compound & symmetry & system & theory & remark & result & measured \\
\hline
GaSe & - & isolated sheet & PBE+D3(BJ) & - & ionization energy 5.8 eV & - \\
(100)-oriented o-HfO$_2$ surface & Pca2$_1$ & film 5.2 angstroms in thickness & SCAN & doubtful: it includes the strain energy of another functional's geometry & specific surface energy 1.4 J/m2 & - \\
(11$\bar{2}$0)-oriented CuPt-ordered GaAs$_{0.5}$Sb$_{0.5}$ surface & - & film 8.3 angstroms in thickness & PBEsol & - & avg. NN distance r$_{NN}$ 2.502 angstrom; separation of the film's two opposite outermost atomic planes 7.185 angstrom; minimum nearest-neighbour distance 2.448 angstrom & - \\
ordered Hf$_{0.5}$Zr$_{0.5}$C & R$\bar{3}$m & F at the C position, substituted fraction x = 1/14 & PBEsol & - & ΔE$_{sub}$ -3.0 eV & - \\
WC-type MoN & P$\bar{6}$m2 & - & SevenNet-0 (machine-learned potential) & - & V/N 10 Å³ per atom & MoN (P63mc): volume = 10.01 Å³/atom (diffraction) \\
Al2PAs & P3m1 & (11-20) surface, 6.0 Å film & PBE & - & ionization energy 5.6 eV & - \\
GaTe & - & neutral Te-on-Ga antisite (site 3 of 3) in a sheet, 36-atom cell & PBE+D3 & doubtful & electron affinity (EA) 4.3 eV & - \\
(11$\bar{2}$0)-oriented NiCdSe$_2$ surface & R3m & film 4.1 angstroms in thickness & PET-OMat-S (machine-learned potential) & - & specific surface energy 0.3 J/m2 & - \\
HgPtMgSi & P6$_3$mc & Zn at the Hg position, substituted fraction x = 1/8 & PET-OMAD-S (machine-learned potential) & - & ΔE$_{sub}$ -0.4 eV & - \\
(11$\bar{2}$0)-oriented Zn$_2$MgTe$_3$ surface & P3m1 & film 8.9 angstroms in thickness & PBEsol & doubtful: it includes the strain energy of another functional's geometry & specific surface energy 0.3 J/m2 & - \\
(110)-oriented RuWTa$_2$ surface & P4/mmm & film 9.0 angstroms in thickness & WC & - & DOS within ~0.2 eV of E$_F$ 0.854 states/eV per atom & - \\
FeCo & - & (110) slab, ~8 Å thick & PBE & - & unit cell dimension a 2.845 angstrom; cell parameter along the b axis 4.024 angstrom; avg. NN distance r$_{NN}$ 2.417 angstrom; separation of the outermost nuclei along the surface normal 6.080 angstrom & - \\
MgZnSnGeO6 & R3 & cadmium substitutional on zinc (CdZn), 1-in-4 replacement & PET-OMat-S (machine-learned potential) & - & ΔE$_{sub}$ 0.8 eV & - \\
alpha-LiIO$_3$ & - & - & PBE+D3(BJ) & - & calculated max. energy gap near E$_F$ 3.175 eV; calculated E$_{LUMO}$ − E$_{HOMO}$ 3.175 eV & band gap = 4.0 eV (room-temperature experimental gap) \\
BiAgPCl & R3m & - & PBEsol+D3 & without LO-TO splitting & highest Γ-point phonon frequency 295 1/cm & - \\
GaAlO$_3$ & R3c & neutral antisite Al on the Ga sublattice, 40-atom supercell, referenced to the pure elements & PW91 & doubtful: it includes the strain energy of another functional's geometry & formation energy E$_f$ -3.2 eV & - \\
Co$_2$ThSi$_2$ & I4/mmm & - & LDA & doubtful: the average over energy may be far from the value at the Fermi level itself, and can even change the other way & spin polarisation near the Fermi level 9.45 % & - \\
(11$\bar{2}$0)-oriented In$_4$NP$_2$As surface & R3m & film 10.2 angstroms in thickness & PBE & - & specific surface energy 0.4 J/m2 & - \\
(010)-oriented ordered Hf$_{0.5}$Ti$_{0.5}$Si$_2$ surface & Amm2 & film 7.2 angstroms in thickness & PW91 & - & DOS within ~0.2 eV of E$_F$ 0.703 states/eV per atom & - \\
SiTiN2 & R-3m & (11-20) surface, 5.6 Å film & PBEsol & - & DOS within ~0.2 eV of E$_F$ 0.630 states/eV per atom & - \\
alpha-CdSO4 & - & (100) facet, film 6.5 angstroms in thickness & PBE+D3 & doubtful: it includes the strain energy of another functional's geometry & specific surface energy 0.5 J/m2 & - \\
(001)-oriented B20 CoSi surface & P2$_1$3 & film 8.8 angstroms in thickness & PBE & doubtful: it includes the strain energy of another functional's geometry & specific surface energy 1.9 J/m2 & - \\
WSTe & R3m & sheet, 2 layers & PBE0@PBE & - & calculated min. direct gap 1.839 eV & - \\
(010)-oriented Ga$_3$AsSb$_2$ surface & Imm2 & film 12.9 angstroms in thickness & PET-OMAD-S (machine-learned potential) & - & specific surface energy 0.5 J/m2 & - \\